Calculated properties

Within PET-OMat-S (machine-learned potential), monoclinic Ga2In2NAs3 (Pm) is found to have a cell volume per atom of 22.9 Å^3/atom.
LaScY2O6 (P3m1) was studied in MACE-MPA-0 (machine-learned potential), where its cell volume per atom equals 13.9 Å^3/atom.
monoclinic Ni2PtIrSi4 (Pm) (+2% biaxial strain in the (100) plane) was studied in MACE-MPA-0 (machine-learned potential), where its cell volume per atom equals 13.9 Å^3/atom.
monoclinic ordered Sc0.75In0.25N (C2/m) (C2/m order with 46% unlike pairs) was studied in SevenNet-0 (machine-learned potential), where its cell volume per atom equals 11.8 Å^3/atom.
Within DFT-PBEsol, LiMnPO4 (Pnma) (+3% uniaxial strain along [001]) (remark: not the ground state) is found to have a cell volume per atom of 10.8 Å^3/atom. As measured, unstrained LiMnPO4 (Pnma) has a volume of 10.81 Å³/atom (diffraction).
Within DFT-PBEsol, trigonal MnCo2Fe3 (P-3m1) (+1% biaxial strain in the (0001) plane) is found to have a cell volume per atom of 11.1 Å^3/atom.
Within MACE-MPA-0 (machine-learned potential), tetragonal MnCuSb (I-4m2) (-2% biaxial strain in the (001) plane) is found to have a cell volume per atom of 18.7 Å^3/atom.
Within PBE+D3(BJ), rock-salt LaP is found to have a cell volume per atom of 27.0 Å^3/atom. In the lab, LaP (Fm-3m) shows a volume of 27.18 Å³/atom (diffraction).
cubic In3La (Pm-3m) was studied in DFT (LDA), where its cell volume per atom equals 25.2 Å^3/atom.
orthorhombic BaSi6N8 (Imm2) (+0.5% biaxial strain in the (100) plane) was studied in MACE-MPA-0 (machine-learned potential), where its cell volume per atom equals 12.4 Å^3/atom.
Ruddlesden-Popper ZrSr2O4 (I4/mmm) was studied in BLYP, where its cell volume per atom equals 16.3 Å^3/atom.
Within DFT (LDA), h-BN-type MgO (at 16 GPa) is found to have a cell volume per atom of 9.8 Å^3/atom. Experimentally, MgO (Fm-3m) at ambient pressure has a volume of 9.34 Å³/atom (296 K, diffraction).
Within DFT (LDA), trigonal Al3As2Sb (P3m1) is found to have a cell volume per atom of 24.3 Å^3/atom.
Within PET-MAD-S 1.6 (machine-learned potential), orthorhombic ordered Ba0.5Ca0.5TiO3 (Amm2) (-1.5% biaxial strain in the (001) plane) is found to have a cell volume per atom of 12.0 Å^3/atom.
Within SevenNet-0 (machine-learned potential), MgSiSb2 (I-42d) is found to have a cell volume per atom of 31.1 Å^3/atom.
SnGe (I-4m2) was studied in GFN1-xTB (tight binding), where its cell volume per atom equals 20.0 Å^3/atom.